DFT results

HSE06@PBE gives the F$_\text{O}$ defect (site 3 of 3) in a sheet of AsO$_{4}$Sb (site fraction 1/16) (remark: doubtful) an ionisation energy of 6.7 eV.
PBE predicts that a (010) film of CaF2 (about 7 Å thick, with Br for the outermost F) has an ionisation energy of 7.7 eV.
vdW-DF-cx predicts that the AlAs$_{3}$In$_{4}$P$_{2}$ (100) surface in I$\bar{4}$m2 (8.4 Å thick film) has an ionisation energy of 5.1 eV.
HSE06 gives the (010) surface of Sc2Sb2SeTe5 in Cm (8.0 Å film) (remark: doubtful: the step to a band edge, which was taken from another method's bands, may not hold here) an ionisation energy of 5.1 eV.
HSEsol predicts that the chalcopyrite As$_{2}$CdGe (110) surface (8.4 Å thick film) has an ionisation energy of 5.4 eV.
LAK gives an atomically thin sheet of AlIn$_{5}$Se$_{3}$Te$_{3}$ (remark: doubtful) an ionisation energy of 5.7 eV.
PBE gives an atomically thin sheet of S$_{4}$Se$_{2}$Sn$_{3}$ (remark: doubtful) an ionisation energy of 6.3 eV.
Measurements on GaN (P63mc) find an ionisation energy of 7.5 eV (p-type; sum of electron affinity and band gap). r2SCAN predicts that the (110) surface of zinc-blende GaN in F-43m (9.6 Å film) has an ionisation energy of 6.0 eV.
r2SCAN gives an atomically thin sheet of Se$_{2}$W an ionisation energy of 5.3 eV.
As measured, GeSe (orthorhombic (GeS-type, Pnma)) has an ionisation energy of 5.47 eV (photoemission). WC gives an atomically thin sheet of alpha-GeSe in Pnma (number of layers: 2) an ionisation energy of 4.6 eV.
HSE06@PBE gives the Al$_{2}$Ga$_{3}$P$_{5}$ (010) surface in Cm (3.8 Å thick film) an ionisation energy of 6.2 eV.
r2SCAN+rVV10 predicts that the anti-K2NiF4-type As$_{2}$Ca$_{4}$O (100) surface (9.0 Å thick film) has an ionisation energy of 3.1 eV.
PBEsol predicts that the (100) surface of Al5PAs4 in I-4 (8.9 Å film) has an ionisation energy of 4.8 eV.
PBEsol predicts that the Al$_{2}$CS (11$\bar{2}$0) surface in R3m (6.9 Å thick film) has an ionisation energy of 4.9 eV.
PBEsol predicts that the (110) surface of LaTaO4 in C2/m (7.7 Å film) has an ionisation energy of 6.2 eV.
When O2Ti (anatase, I41/amd) is measured, the ionisation energy is 7.3 eV (valence band maximum relative to vacuum). WC gives a (110)-oriented surface of O$_{2}$Ti (anatase) (4.0 Å thick film) an ionisation energy of 6.0 eV.